DFT results

lanthanum monosulfide (LaS) [Immm]
functional: DFT-PBEsol
volume: 24.4 Å³/atom
experiment: LaS (Fm-3m): volume 24.24 Å³/atom (diffraction)

hafnium oxide (HfO2) [Pbca], (001) slab, 15.1 Å thick film
functional: DFT (r2SCAN)
electron affinity: 3.68 eV
experiment: HfO2 (phase not stated): electron affinity 2.5 eV

BInP2(11-20) [P3m1], 3.7 Å thick film
functional: DFT (LDA)
remark: doubtful: it includes the strain energy of another functional's geometry
surface energy: 0.28 J/m2

Mg2O5Zn3 [Cm]
functional: DFT-PBE
theoretical widest gap near the Fermi level: 1.521 eV
theoretical gap between filled and empty levels: 1.521 eV
experiment: Zn0.6Mg0.4O (alloy, wurtzite, P63mc): optical gap 4.35 eV (film, 298 K, direct-gap plot, excitonic edge, barrier layer, optical transmittance)

tetragonal tungsten monoboride(110), 5.5 Å thick film
functional: DFT-PBEsol
work function: 4.84 eV

AlN2Sc(110) [P4/mmm], 6.4 Å thick film
functional: PET-OMAD-S+D3(BJ) (machine-learned potential)
surface energy: 1.80 J/m2

Sr2TeSe [P4/mmm]
functional: DFT-PBE
remark: doubtful: it includes the strain energy of another functional's geometry
energy of mixing from SrTe and SrSe in the Fm-3m structure: 38.42 meV/atom

tetrataenite (FeNi), (101) slab, 10.3 Å thick film
functional: revPBE
theoretical band gap: 0.00 eV

AlAs2Ga(010) [Cm], 17.9 Å thick film
functional: rVV10
electron affinity: 3.98 eV

GaLuO3(001) [C2/m], 11.9 Å thick film
functional: hybrid DFT (HSE06)
theoretical smallest direct gap: 3.228 eV

alpha-vanadium pentoxide, atomically thin sheet, 2-layer slab
functional: hybrid DFT (HSE06)
ionization energy: 9.80 eV

MoS2Se2W [P3m1], neutral Se-site vacancy (next to 3 W), 24 atoms per supercell, pure elements as reference
functional: PET-MAD-S 1.6+D3(BJ) (machine-learned potential)
formation energy: 3.22 eV

SnSi2N4 [P21/m], (010) surface, 6.1 Å film
functional: PBEsol+D3(BJ)
electron affinity: 5.06 eV

Hf3Se6Te2Zr [Pm], neutral Se-site vacancy (site 1 of 6), 24 atoms per supercell, pure elements as reference
functional: DFT-PBE
remark: doubtful: it includes the strain energy of another functional's geometry
formation energy: 3.74 eV

Na4H3F [Pm-3m]
functional: PW91
bulk modulus: 28 GPa

InTl2GaSe4 [P2/m], (110) surface, 6.8 Å film
functional: DFT-PBEsol
surface energy: 0.21 J/m2

Sb2SrZn2 [P-3m1]
functional: DFT-PBEsol
density of states within about 0.4 eV of the Fermi level: 0.068 states/eV per atom

Pb2Se2SnTe(110) [I4/mmm], 9.2 Å thick film
functional: DFT (LDA)
ionization energy: 4.27 eV

Na2O2Pt(010) [Immm], 9.3 Å thick film
functional: DFT-PBE
electron affinity: 2.80 eV

C4HfNb2V [R3m]
functional: DFT (LDA)
density of states within about 0.4 eV of the Fermi level: 0.403 states/eV per atom

AlInN4Sc2 [C2/m]
functional: DFT-PBE
remark: doubtful
mean electron effective mass: 0.63 m_e

NbO4Ti [Cmmm]
functional: DFT-PBEsol
density of states within about 0.2 eV of the Fermi level: 0.582 states/eV per atom

Hf3Mo8Zr [R3m]
functional: DFT (r2SCAN)
density of states within about 0.4 eV of the Fermi level: 0.538 states/eV per atom

HfSn2S5Se, sheet
functional: hybrid DFT (HSE06)
ionization energy: 6.71 eV

BiNaTe2(11-20) [R-3m], 6.8 Å thick film
functional: AM05
theoretical smallest direct gap: 0.514 eV

AsB2Sb [R3m], neutral B-site vacancy (next to 1 As and 3 Sb), supercell of 32 atoms
functional: DFT (r2SCAN)
theoretical gap between filled and empty levels: 0.000 eV

MoTe4W [Pmn21]
functional: PBE+D3(BJ)
volume: 24.3 Å³/atom

Ti2Pt2AlP [R3m], Ir substituting for Pt (next to 1 Al, 3 P and 4 Ti), 1 in 8
functional: DFT-PBE
lattice constant a: 4.179 Å
lattice constant c: 20.67 Å
mean distance from the doped site to its 8 nearest neighbours: 2.541 Å
change in volume per atom: -0.325 %

Al2TaNbO8 [Cm]
functional: DFT-PBE
formation energy: -2.94 eV/atom

Cd4SeTe3(010) [Cm], 9.2 Å thick film
functional: DFT-PBE
theoretical smallest direct gap: 1.471 eV

Cr3Mo [Fm-3m]
functional: DFT-PBE
formation energy: 0.07 eV/atom

As2GaIn5P4 [P1], neutral As-site vacancy (next to 4 In), supercell of 24 atoms
functional: B3LYP
remark: doubtful
net spin moment of the cell: 0.499 μB
largest spin moment on one atom: 0.060 μB